Calculated properties

[r²SCAN+rVV10] monoclinic Ba2Sn4Bi5 (space group No. 12): resistivity times mean free path along worst axis = 35.2 ×10⁻¹⁶ Ω m²
[r²SCAN] orthorhombic Li2SrCrN3 (space group No. 61): formation energy = -0.93 eV/atom
[r²SCAN+rVV10] rhombohedral GdGePO (space group No. 166): nearest neighbours (Gd–O) = 2.26 Å, nearest neighbours (Ge–P) = 2.49 Å
[r²SCAN + SOC] monoclinic AgInGe2O6 (space group No. 15): valence spin splitting = 0.00 meV, valence spin splitting coefficient α = 0.00 eV Å, conduction spin splitting = 0.00 meV, conduction spin splitting coefficient α = 0.00 eV Å
[r²SCAN+rVV10] triclinic C8H5N5 (space group No. 2): mean Bader charge (C) = 0.70 e, mean Bader charge (H) = 0.13 e, mean Bader charge (N) = -1.26 e
[r²SCAN] LaNi2PN (space group Cmcm): unscreened plasma energy of free electrons = 3.30 eV, least unscreened plasma energy over polarisations = 3.09 eV, lowest plasmon = 14.90 eV, sunlight absorbed by an opaque piece = 49 %, daylight through a 10 nm film = 40 %, width of hyperbolic range = 0.00 eV
[r²SCAN] quaternary Heusler MnFeNiGa: net magnetic moment = 0.99 μB/atom; vs experimental value: saturation moment per atom 0.8625 μB (5 K, SQUID magnetometry)
[r²SCAN] monoclinic Na2MgSi5O12 (space group No. 13): formation energy = -2.89 eV/atom
[r²SCAN] tetragonal LaNi2Zn4 (space group No. 136): electrons per atom (filled shells, Zn 3d) = 10, band centre from the Fermi level (filled shells, Zn 3d) = -7.46 eV
[r²SCAN+U] monoclinic Na2CdMoF8 (space group No. 12): formation energy = -2.77 eV/atom
[r²SCAN+rVV10] monoclinic C20H16Br2Fe2 (space group No. 14): mean Bader basin volume (Fe) = 10.2 Å³, mean Bader basin volume (C) = 10.6 Å³, mean Bader basin volume (H) = 6.7 Å³, mean Bader basin volume (Br) = 36.0 Å³
[r²SCAN] YSc3Al8 (space group P3m1): reflectance (450 nm) = 55 %, reflectance (550 nm) = 56 %, reflectance (633 nm) = 59 %, reflectance (650 nm) = 58 %